When substitutional tantalum on the antimony site in rhombohedral Sb<sub>2</sub>Se<sub>2</sub>Te in R-3m (1 in 14) is calculated with DD-RSH-CAM, the calculated maximum gap around the Fermi energy is 0.728 eV.
When pyrite-type SiN<sub>2</sub> is calculated with DD-RSH-CAM, the calculated maximum gap around the Fermi energy is 7.497 eV and the calculated HOMO-LUMO gap is 7.497 eV.
When neutral cadmium on the sulfur site (next to 1 Be) in rhombohedral BeCd<sub>3</sub>S<sub>2</sub>Te<sub>2</sub> in R3m (32-atom cell) is calculated with DD-RSH-CAM, the calculated maximum gap around the Fermi energy is 0.388 eV.
When substitutional selenium on the tellurium site (site 4 of 4) in orthorhombic ordered CdS<sub>0.125</sub>Te<sub>0.875</sub> in Amm2 (1 in 14) is calculated with DD-RSH-CAM, the calculated maximum gap around the Fermi energy is 1.602 eV and the calculated HOMO-LUMO gap is 1.602 eV.
When a Ga substitutional on Cu (site 1 of 2) in kesterite-type ZnCu₂GeS₄ (1 out of 8) is calculated with HSE06, the calculated maximum gap around the Fermi energy is 1.196 eV and the calculated HOMO-LUMO gap is 0.000 eV. Measurements on undoped ZnCu2GeS4 (I-4) find a band gap of 2.25 eV (single crystal, spectroscopic ellipsometry at room temperature).
We ran r²SCAN0 on α-V<sub>2</sub>O<sub>5</sub> and found that its calculated maximum gap around the Fermi energy is 4.628 eV and its calculated HOMO-LUMO gap is 4.628 eV. When it is measured, the optical gap is 2.08 eV (orthorhombic Pmmn, powder, 300 K, UV-vis diffuse reflectance).
When AlLiSe₂ in I4̄2d is calculated with r2SCAN, the calculated maximum gap around the Fermi energy is 3.518 eV and the calculated HOMO-LUMO gap is 3.518 eV. In experiments on AlLiSe2 (Pna21), the band gap is 3.6 eV (powder, optical band gap).
When substitutional fluorine on the oxygen site (4-fold site) in orthorhombic KAgCO<sub>3</sub> in Ibca (1 in 12) is calculated with r²SCAN+D3(BJ)-ATM, the calculated maximum gap around the Fermi energy is 1.464 eV and the calculated HOMO-LUMO gap is 0.205 eV.
When hexagonal Zn<sub>3</sub>S<sub>2</sub>Se in P6<sub>3</sub>mc is calculated with HSE06, the calculated maximum gap around the Fermi energy is 2.786 eV and the calculated HOMO-LUMO gap is 2.786 eV.
When substitutional cobalt on the boron site in monoclinic Tl<sub>3</sub>BS<sub>3</sub> in P2<sub>1</sub>/m (1 in 4) is calculated with AK13 (remark: doubtful), the calculated maximum gap around the Fermi energy is 0.919 eV.
We ran HSE06 on a neutral vacancy on the molybdenum sublattice in a sheet of CoTeMoO<sub>6</sub> (36-atom cell) (remark: not the ground state) and found that its calculated maximum gap around the Fermi energy is 2.964 eV, its calculated HOMO-LUMO gap is 2.964 eV, its net magnetic moment of the simulation cell (spin only) is 14 μ_B and its largest single-site spin moment (m<sub>max</sub>) is 2.720 μ_B.
When substitutional selenium on the sulfur site (site 2 of 4) in wurtzite-kesterite Ag<sub>2</sub>ZnSiS<sub>4</sub> (1 in 16) is calculated with M06-2X, the calculated maximum gap around the Fermi energy is 5.477 eV and the calculated HOMO-LUMO gap is 5.477 eV. In the lab, undoped Ag2ZnSiS4 (Pc) shows an optical gap of 3.28 eV.
When Re substituting for Mn in Ca3Mn2O7 in Cmc21 (1 in 8) is calculated with r2SCAN (remark: not the ground state; doubtful: the moment doesn't fit the electron count, so bands are partly filled on this k-mesh), the calculated maximum gap around the Fermi energy is 0.461 eV and the calculated HOMO-LUMO gap is 0.000 eV. Measurements on undoped Ca3Mn2O7 (Cmc21) find a band gap of 1.29 eV (polycrystal, 295 K, diffuse reflectance).
We ran evGW@r²SCAN on monoclinic TaNbO<sub>5</sub> in C2 and found that its calculated maximum gap around the Fermi energy is 4.826 eV and its calculated HOMO-LUMO gap is 4.826 eV.
We ran HSE06 on substitutional strontium on the calcium site in powellite (CaMoO<sub>4</sub>) (25% Sr) and found that its calculated maximum gap around the Fermi energy is 5.150 eV and its calculated HOMO-LUMO gap is 5.150 eV. In the lab, undoped CaMoO4 (I41/a) shows a band gap of 4.76 eV (single crystal, optical absorption edge).
When substitutional lanthanum on the yttrium site in rhombohedral Y<sub>3</sub>BiO<sub>6</sub> in R-3 (1 in 12) is calculated with HSEsol, the calculated maximum gap around the Fermi energy is 3.717 eV and the calculated HOMO-LUMO gap is 3.717 eV.